When FeZr2Si2 [P4/mbm, No. 127] is calculated with r2SCAN+rVV10, the mean atomic volume is 15.8 Å^3/atom.
When Al3NiPt2Zr2Hf [Amm2, No. 38] is calculated with DFT-r2SCAN, the mean atomic volume is 17.0 Å^3/atom.
When CrNaRb2F6 (Fm-3m) is measured, the volume is 14.91 Å³/atom (diffraction). We ran DFT-r2SCAN on elpasolite CrNaRb2F6 and found that its mean atomic volume is 14.8 Å^3/atom.
We ran DFT-PBEsol on CdZn2CuTi3Si2 [Amm2, No. 38] and found that its mean atomic volume is 14.8 Å^3/atom.
We ran DFT-PBEsol on ZnSiSbAs [I2_12_12_1, No. 24] and found that its mean atomic volume is 24.1 Å^3/atom.
We ran PET-OMat-S (machine-learned potential) on Sc2MgN [P6_3/mmc, No. 194] and found that its mean atomic volume is 17.9 Å^3/atom.
We ran PET-MAD-S 1.6 (machine-learned potential) on Al3RhNb2 [P6_3/mmc, No. 194] and found that its mean atomic volume is 15.4 Å^3/atom.
When SnMoTi [I4/mmm, No. 139] is calculated with SevenNet-0 (machine-learned potential), the mean atomic volume is 19.9 Å^3/atom.
When Ga5Sb3Se3 [Pmm2] is calculated with PET-OMAD-S (machine-learned potential), the mean atomic volume is 27.7 Å^3/atom.
When Ag4Pd4CaSr3 [Pmm2, No. 25] is calculated with PET-OMat-S (machine-learned potential), the mean atomic volume is 22.0 Å^3/atom.
We ran DFT-r2SCAN on ZrAlTe [P4/nmm, No. 129] and found that its mean atomic volume is 23.0 Å^3/atom.
We ran DFT-PBEsol on Sn2CdPbSe4 [Pmmm, No. 47] and found that its mean atomic volume is 25.8 Å^3/atom.
We ran DFT-r2SCAN on In4CoPd [P4/mmm, No. 123] and found that its mean atomic volume is 20.5 Å^3/atom.
When MoBiN3 [C2/c, No. 15] is calculated with DFT-r2SCAN, the mean atomic volume is 17.0 Å^3/atom.
We ran DFT-PBEsol on Y3AgPd2Si2Ge [Amm2] and found that its mean atomic volume is 18.7 Å^3/atom.
We ran DFT-r2SCAN on Al4InAsPSb3 [Cm, No. 8] and found that its mean atomic volume is 27.0 Å^3/atom.
When MoMgCa2O6 [Fm-3m, No. 225] is calculated with WC, the mean atomic volume is 11.7 Å^3/atom.
We ran DFT-PBEsol on Sr4Li4As3P [Pm, No. 6] and found that its mean atomic volume is 22.2 Å^3/atom.
Measurements on TiNaS2 (R-3m) find a volume of 17.87 Å³/atom (diffraction). We ran DFT-r2SCAN on O3-TiNaS2 and found that its mean atomic volume is 18.0 Å^3/atom.
Measurements on LiGaS2 (Pna21) find a volume of 20.01 Å³/atom (diffraction). We ran DFT-r2SCAN on LiGaS2 [I-42d] and found that its mean atomic volume is 19.9 Å^3/atom.
We ran PET-OMat-S (machine-learned potential) on GaInZnSe2Te2 [C2, No. 5] and found that its mean atomic volume is 30.4 Å^3/atom.
We ran DFT-r2SCAN on NbTi2B4 [Immm, No. 71] and found that its mean atomic volume is 9.9 Å^3/atom.
We ran BLYP on SrYAgSSe2 [Cmcm] and found that its mean atomic volume is 26.7 Å^3/atom.
When RhLiTlKF6 [F-43m, No. 216] is calculated with DFT-HSE06, the mean atomic volume is 13.9 Å^3/atom.
We ran DFT-r2SCAN on HfVO4 [Pmc21] and found that its mean atomic volume is 17.8 Å^3/atom.
When Ba4SiCl4 [C2/m, No. 12] is calculated with DFT-HSE06, the mean atomic volume is 40.7 Å^3/atom.
We ran DFT-HSE06 on PdCaP [Pmc2_1, No. 26] and found that its mean atomic volume is 19.8 Å^3/atom.
When CrCoPt2 (P4/mmm) is measured, the volume is 13.66 Å³/atom (diffraction). When CrCoPt2 [P4/mmm] is calculated with DFT-HSE06 (remark: doubtful), the mean atomic volume is 14.4 Å^3/atom.
We ran DFT-HSE06 on HfZrNi3 [Cmc21] and found that its mean atomic volume is 15.0 Å^3/atom.
We ran MACE-MPA-0 (machine-learned potential) on MgP2 [Pna2_1, No. 33] and found that its mean atomic volume is 22.9 Å^3/atom.
When CuCoLa2O6 [R-3, No. 148] is calculated with DFT-PBEsol, the mean atomic volume is 11.2 Å^3/atom.
When Zn5STe4 [Imm2] is calculated with DFT-r2SCAN, the mean atomic volume is 26.6 Å^3/atom.